Computed values

| compound | space group | case | theory | result | measured |
|---|---|---|---|---|---|
| AlHf2NbO8 | I-4m2 | -0.8% biaxial strain in the (001) plane | HSE06 | lattice constant a 6.648 Å; cell length c 6.412 Å; mass per unit volume 7.089 g cm⁻³; mean NN distance 1.832 Å; shortest O–neighbor distance in the first coordination shell 1.761 Å; distance from oxygen to the furthest atom in its first coordination sphere 1.808 Å | - |
| Sr2Ag2CoO2Se2 | I4/mmm, No. 139 | - | r2SCAN | lattice constant a 4.083 Å; cell length c 19.66 Å; mass per unit volume 6.483 g cm⁻³; mean NN distance 2.493 Å | a = 4.102, c = 19.427 Å (298 K, powder neutron diffraction) |
| Zr3Se5Te | R3 | -4.5% biaxial strain in the (0001) plane | r²SCAN+D3(BJ) | lattice constant a 6.318 Å; cell length c 19.34 Å; mass per unit volume 5.932 g cm⁻³; mean NN distance 2.678 Å; shortest Te–neighbor distance in the first coordination shell 2.868 Å; distance from tellurium to the furthest atom in its first coordination sphere 2.868 Å | - |
| Ga4S4SeTe | C2/m, No. 12 | under 12 GPa | PBEsol | lattice constant a 9.665 Å; lattice parameter b 4.149 Å; cell length c 9.661 Å; mass per unit volume 6.068 g cm⁻³; mean NN distance 2.469 Å; shortest Se–neighbor distance in the first coordination shell 2.683 Å | - |